We ran r2SCAN on NiCu in Pm-3m (on the lattice of IrCu) and found that its mean distance to the nearest neighbour is 2.558 Å and its mean distance from the Ni site to its 8 nearest neighbours is 2.558 Å.
We ran PBEsol on Ba$_2$Mg$_5$Si$_3$ in P4mm and found that its formation energy is -0.31 eV/atom.
When GdAgOTe in P4/nmm is calculated with r2SCAN (remark: without LO-TO splitting), the highest zone-center phonon is 446 cm-1.
When C$_6$H$_{12}$S$_2$ in P$\bar{1}$ (under 0.5 GPa pressure) is calculated with optB88-vdW, the calculated band gap is 2.21 eV.
We ran r2SCAN on BaAgNiAl5 in C2/m (-0.75% uniaxial strain along [010]) and found that its density of states within about 0.4 eV of the Fermi level is 0.301 states/eV per atom, its energy relative to the unstrained cell is 0.398 meV/atom and its uniaxial stress, positive in tension is -0.873 GPa.
When LaCuF$_6$ in R$\bar{3}$ is calculated with optB88-vdW+U+SOC (remark: doubtful), the hole mass (harmonic mean over directions) is 2.002 m_e.
We ran r2SCAN on Ca2AuO2I in R-3m (-0.75% biaxial strain in the (10-10) plane) and found that its onset of strong absorption (10 per μm) is 3.541 eV, its reflectance at 589 nm is 14.95 %, its refractive index at 589 nm is 2.261, its extinction coefficient at 589 nm is 0.000, its refractive index at 193 nm is 2.294 and its extinction coefficient at 193 nm is 1.226.
We ran HSE06+D3 on AuCl$_3$ in P2$_1$/c (under 0.5 GPa pressure) and found that its calculated smallest direct gap is 2.640 eV.
We ran r2SCAN on Sn$_2$Ge$_5$Se$_3$Te$_4$ in Cm (biaxial ε$_∥$ = +2%, (100) plane) and found that its volume is 29.5 Å³/atom.
When TaNi in Pmma is calculated with r2SCAN, the density is 14.18 g/cm³, the mean distance to the nearest neighbour is 2.637 Å, the lattice constant a is 13.16 Å, the lattice constant b is 2.749 Å, the lattice constant c is 4.654 Å and the mean distance from the Ni site to its 12 nearest neighbours is 2.705 Å.
When Ag$_{10}$AlCd in C2/m is calculated with r2SCAN, the volume is 17.3 Å³/atom.
We ran PET-OMat-S (machine-learned potential) on NpSn$_3$ in Pm$\bar{3}$m (biaxial ε$_∥$ = +1.5%, (001) plane) and found that its volume is 25.5 Å³/atom. Measurements on unstrained NpSn3 (Pm-3m) find a volume of 24.77 Å³/atom (diffraction).
When BSe in R$\bar{3}$m (under 2 GPa pressure) is calculated with rev-vdW-DF2, the volume is 15.5 Å³/atom.
When Sr$_3$SnS in Pm$\bar{3}$m is calculated with r2SCAN, the volume is 36.0 Å³/atom.
When B6P3AsSb2 in P3m1 is calculated with r2SCANh, the calculated smallest direct gap is 1.970 eV.
We ran MACE-MPA-0 (machine-learned potential) on Hf$_3$Fe$_4$Ga in R$\bar{3}$m and found that its shear modulus (Hill average) is 85.89 GPa, its Young's modulus (Hill average) is 217.4 GPa, its elastic constant C11 is 278.0 GPa, its elastic constant C12 is 101.8 GPa, its elastic constant C13 is 90.50 GPa and its elastic constant C33 is 271.7 GPa.